DFT results

Calculations on MnCoAgGe (F-43m, no. 216) with AM05 yield a net spin moment of 1.01 μB/atom.
With r²SCAN, we obtain for CSi3O8 (Cmmm, no. 65) a theoretical smallest valence-to-conduction band gap at the same k-point of 2.505 eV.
With PBE, we obtain for ordered Ca3Si0.5Ge0.5O (Imm2, no. 44) (+1.6% uniaxial strain along [100]) (remark: doubtful: the gap is so narrow that the bands may be crossed or inverted) a theoretical smallest valence-to-conduction band gap at the same k-point of 0.116 eV. As measured, unstrained Ca3Si0.5Ge0.5O (alloy, Pnma) has a band gap of 0.84 eV (diffuse reflectance).
With PBE, we obtain for ordered Ta0.5Nb0.5VN2 (Pm, no. 6) (+0.75% uniaxial strain along [100]) a DOS within ~0.4 eV of EF of 0.171 states/eV per atom, a strain-induced change in total energy of 0.897 meV per atom and a longitudinal stress in uniaxial tension (+) or compression (−) of 4.075 GPa.
With MACE-MPA-0 (machine-learned potential), we obtain for CaTaO3 (Pm-3m, no. 221) (on the lattice of SrTaO3) a B0 of 163 GPa.
With PET-OMat-S (machine-learned potential), we obtain for IrCuAl4 (P4/mmm) a B0 of 115 GPa.
Calculations on SmFeAl (Amm2, no. 38) with PBE yield a formation energy of -0.23 eV per atom.
With HSEsol, we obtain for a 2D slab of SnSSe an electron affinity of 5.19 eV.
With PBE, we obtain for lanthanum tantalate (Cmc2_1, no. 36) a mean atomic volume of 14.1 Å³ per atom. Measurements on LaTaO4 (Cmc21) find a volume of 13.63 Å³/atom (diffraction).
With SCAN, we obtain for ordered Sc0.5In0.5N (Amm2, no. 38) a theoretical electronic band gap of 1.24 eV.
Calculations on YSc4Al2N7 (I4mm, no. 107) (-1.6% biaxial strain in the (100) plane) with PBE yield a strain-induced change in total energy of 7.963 meV per atom and a direction-averaged in-plane stress σip (positive for tension) of -7.056 GPa.
Calculations on a 2D slab of molybdenum disulphide (+1.2% biaxial strain in its plane) with PET-OMat-S (machine-learned potential) yield a frequency of the lowest Γ-point optical mode (negative values denote imaginary frequencies) of 270.2 cm-1.
With r2SCAN+rVV10, we obtain for CoCuGeSi (Pmc2_1, no. 26) (+2.4% uniaxial strain along [010]) a DOS within ~0.2 eV of EF of 0.318 states/eV per atom.
With rigid-ion Morse (force field), we obtain for BaTiO3 (Amm2) (remark: doubtful) a mean atomic volume of 12.8 Å³ per atom. Experimentally, it has a volume of 12.87 Å³/atom (diffraction).
With PBE, we obtain for Sr2HfRuO6 (I4/m) (+1.12% shear strain between [110] and [001]) a maximum local spin moment of 1.402 μ_B.
With PBE, we obtain for SnSi2 (P3m1, no. 156) an a-axis length of 4.147 Å, a unit cell dimension c of 10.19 Å, a volumetric mass density of 3.828 g/cc and a mean nearest-neighbor separation of 2.490 Å.